Simulation summary

1. Yb2Ni12P7 [P-6, no. 174]: r²SCAN+rVV10, corrected for spin-orbit coupling formation energy -0.80 eV per atom
2. BiTeI [P3m1]: r²SCAN ion-clamped dielectric constant 9.43; vs experimental value: electronic permittivity 19 (in the basal plane)
3. B33 ZrNi: MS2 V/N 16.4 Å³ per atom; vs experimental value: volume 16.65 Å³/atom (diffraction)
4. trigonal Te, on the r2SCAN+rVV10 structure: HSE computed minimum direct band gap 0.64 eV; vs experimental value: band gap 0.33 eV (298 K)
5. ThO2 [Fm-3m]: B3LYP formation energy -4.25 eV per atom; vs experimental value: formation enthalpy -1226 kJ/mol (298 K)
6. α-CaSiN2: vdW-DF3-opt2 formation energy -1.41 eV per atom
7. NaBa4Sb3O12 [Im-3m, no. 229], on the r2SCAN+D4 structure: r²SCAN ion-clamped dielectric constant 3.98
8. D03 Fe3Si: MS2 V/N 10.7 Å³ per atom; vs experimental value: volume 11.24 Å³/atom (diffraction)
9. SrAuSi3 [I4mm, no. 107]: revPBE+D3 formation energy -0.44 eV per atom
10. zabuyelite (Li2CO3) [C2/c, no. 15]: HSEsol formation energy -2.02 eV per atom; vs experimental value: formation enthalpy -289.7 kcal/mol (298 K)
11. NdAlGe [I41md, no. 109]: HSE V/N 22.1 Å³ per atom
12. sphalerite (ZnS): optB86b-vdW sound velocity, longitudinal 5.36 km/s, transverse sound velocity v_t 2.83 km/s, T_Debye 345 K; vs experimental value: longitudinal speed of sound 5.38 km/s (sphalerite), transverse speed of sound 2.56 km/s (sphalerite, mean value for mineral), Debye temperature 341 K (sphalerite, 0 K)
13. wolframite-type MnMoO4, on the r2SCAN structure: HSE (remark: on the structure from r²SCAN) ion-clamped dielectric constant 6.14
14. rock-salt CeS: SCAN isotropic shear modulus 45.9 GPa, aggregate Young's modulus 114 GPa, ν_iso 0.244, C11 201 GPa, C12 10.9 GPa, C13 10.9 GPa
15. hcp Y [P63/mmc, no. 194]: DFT-LDA net magnetic moment μ 0.00 μ_B/atom
16. KFeO2 [Pbca, no. 61]: GGA-PBEsol V/N 15.1 Å³ per atom; vs experimental value: volume 15.55 Å³/atom (diffraction)
17. double perovskite Ca2AlTaO6: r²SCAN+D3 ion-clamped dielectric constant 4.00
18. tetragonal PdS: HSEsol computed band gap 0.88 eV; vs experimental value: band gap 1.6 eV (approximate, n-type)
19. alpha-BiB3O6 [C2, no. 5]: DFT-LDA C33 132 GPa, C44 14.1 GPa, C66 75.1 GPa
20. Fe2MnGa [Fm-3m]: MS2 Fe spin moment 1.22 μ_B, Mn spin moment 2.11 μ_B
21. TiRh3 [Pm-3m]: rev-vdW-DF2 formation energy -0.64 eV per atom
22. monoclinic MoO2 [P21/c]: PET-OMATPES (a learned potential that was trained on r²SCAN), at its own relaxed structure and not DFT's (remark: in space group P4_2/mnm) V/N 11.0 Å³ per atom; vs experimental value: volume 10.83 Å³/atom (diffraction)
23. NaGe3P3 [Pmc21]: GGA-PBEsol lattice parameter a 3.612 Å, lattice parameter b 8.374 Å, c lattice constant 10.308 Å; vs experimental value: a = 3.628, b = 8.407, c = 10.332 Å (93 K, diffraction, on the paper's own axes)
24. ZnWO4 [P2/c, no. 13]: PBE+D3 isotropic shear modulus 50.1 GPa, aggregate Young's modulus 135 GPa, ν_iso 0.346, C11 221 GPa, C12 101 GPa, C13 114 GPa